{"formula": "In2Li2Se6Si", "sg": "Cc, No. 9", "case": "on the r2SCAN+rVV10 structure", "expt.": "optical gap = 2.54 eV (at an unstated temperature)", "xc": "TASK", "calculated electronic band gap [eV]": 2.8}
{"formula": "monoclinic NaNiO2", "xc": "r2SCANh", "calculated electronic band gap [eV]": 1.7}
{"formula": "Bi4GeTe7", "sg": "P-3m1", "expt.": "band gap = 0.21 eV (electrical resistivity)", "xc": "r2SCANh", "calculated electronic band gap [eV]": 1.4}
{"formula": "IIn", "sg": "Cmcm, No. 63", "xc": "PBE0", "calculated electronic band gap [eV]": 2.4}
{"formula": "Nd3Ga3Ge2O10S3", "sg": "P-62c", "xc": "r2SCAN0", "remark": "4f levels left out", "calculated electronic band gap [eV]": 5.8}
{"formula": "B10Ba2O17", "sg": "P-1, No. 2", "case": "on the r2SCAN structure", "xc": "PBE0", "remark": "it relaxed far from the starting structure", "calculated electronic band gap [eV]": 8.4}
{"formula": "O6Os2Rb beta-pyrochlore", "expt.": "band gap = 0 eV (a metal, no gap)", "xc": "DFT-LDA", "calculated electronic band gap [eV]": 0.0}
{"formula": "antifluorite ORb2", "xc": "AM05", "calculated electronic band gap [eV]": 1.5}